First-principles data

1. Na4Br3I (I-42m): B1WC calculated energy gap 4.99 eV
2. In5N4As (I-4m2): HSE06 hybrid DFT calculated energy gap 0.00 eV
3. As2Se3 (C2/m), +3% uniaxial strain along [100], other dimensions held: HSE06+D3(BJ) calculated energy gap 1.08 eV; vs lab value: unstrained As2Se3 (amorphous): optical gap = 1.8 eV (approximate)
4. InAl2BN4 (P-42m): HSE06 hybrid DFT calculated energy gap 3.33 eV
5. NbS (P-6m2): HSE12 calculated energy gap 0.00 eV
6. MgZn3O4 (P-43m), -4.5% uniaxial strain along [001]: MN15 calculated energy gap 4.73 eV; vs lab value: Mg0.25Zn0.75O (alloy, wurtzite, P63mc): band gap = 3.8 eV (film, 300 K, optical absorption)
7. In3GaP3Sb (R3m), +3% uniaxial strain along [1-100], other dimensions held: HSE06 hybrid DFT calculated energy gap 0.49 eV
8. Zn4SnSSe4 (R3m): HSE06 hybrid DFT calculated energy gap 0.00 eV
9. FeB2 (P6/mmm): DFT (PBEsol) calculated energy gap 0.00 eV
10. SrCaCdAsSb (Cmc2_1), -2% uniaxial strain along [100]: optB88-vdW calculated energy gap 0.48 eV
11. In4AlN3Sb2 (Imm2): DFT (PBEsol) calculated energy gap 0.00 eV
12. LiPbAs (P4/nmm): vdW-DF-cx calculated energy gap 0.00 eV